Computed values

GW (G0W0@r2SCAN) run on WMoS4 (P-6m2, no. 187) finished: theoretical band gap E_g = 1.38 eV [observed: WMoS4 (alloy, P63/mmc): band gap = 1.4 eV (photoluminescence at ambient conditions)]
HSE06 run on MgSn2O2(PO4)2 (Fdd2, no. 43) finished: theoretical band gap E_g = 4.78 eV
r2SCAN+U run on PbMn3(BO3)4 (R32, no. 155) finished: theoretical band gap E_g = 0.00 eV
HSE06 run on RbCuMgF6 (Imma, no. 74) finished: theoretical band gap E_g = 3.66 eV
HSE06 run on Li2CaRuCl8 (P-1, no. 2) finished: theoretical band gap E_g = 1.97 eV
r²SCAN run on La5Fe2Ag (I4/mcm, no. 140) finished: theoretical band gap E_g = 0.00 eV
r2SCAN+rVV10 run on Y8As4Se3 (C2/m, no. 12) finished: theoretical band gap E_g = 0.00 eV
r²SCAN run on Sc6PtGe2Se3 (C2/m, no. 12) finished: theoretical band gap E_g = 0.00 eV
HSE06 run on Li2BeCl4 (I-42m, no. 121) finished: theoretical band gap E_g = 7.61 eV
r²SCAN run on Li4Pa3ZrSe8 (R-3m, no. 166) finished: theoretical band gap E_g = 0.00 eV
HSE06 run on RbLaIn2Cl6 (R3) finished: theoretical band gap E_g = 4.23 eV
HSE06 run on Rb2NaLaBr6 (P21/c, no. 14) finished: theoretical band gap E_g = 5.84 eV
HSE06 run on V3OF11 (P21, no. 4) finished: theoretical band gap E_g = 3.57 eV
HSE06 run on C13H9CoNO5 (Imma, no. 74) finished: theoretical band gap E_g = 3.15 eV
r²SCAN run on Au2NbAl (P4/mmm) finished: theoretical band gap E_g = 0.00 eV
HSE06 run on NaYCu2Sb2 (P-3m1, no. 164) finished: theoretical band gap E_g = 0.00 eV
r²SCAN run on Rb2GdDyO4 (P-3m1, no. 164) (remark: 4f levels left out) finished: theoretical band gap E_g = 4.06 eV
r²SCAN run on FeNi3 (P63/mmc) finished: theoretical band gap E_g = 0.00 eV
HSE06 run on CdPuO4 (Cmmm, no. 65) finished: theoretical band gap E_g = 2.41 eV
r²SCAN run on La2RuCu2 (C2/m) finished: theoretical band gap E_g = 0.00 eV
r²SCAN run on Cs2TmZn3F12 (R-3m, no. 166) (remark: 4f levels left out) finished: theoretical band gap E_g = 0.00 eV
HSE06 run on YNbON2 (Pmc21) finished: theoretical band gap E_g = 3.22 eV
r2SCAN+rVV10 run on KTlSn2Cl6 (C2/c) finished: theoretical band gap E_g = 3.29 eV
HSE06 run on CsLiLa2O4 (Cmcm) finished: theoretical band gap E_g = 4.57 eV